First-principles data

cubic Zr4CN3 (Pm-3m) was studied in PBEsol, where its average volume per atom equals 12.0 Å^3/atom.
cubic rubidium selenide (biaxial ε∥ = +2.4%, (001) plane) was studied in PBE, where its average volume per atom equals 45.9 Å^3/atom. In the lab, unstrained Rb2Se (Fm-3m) shows a volume of 42.97 Å³/atom (diffraction).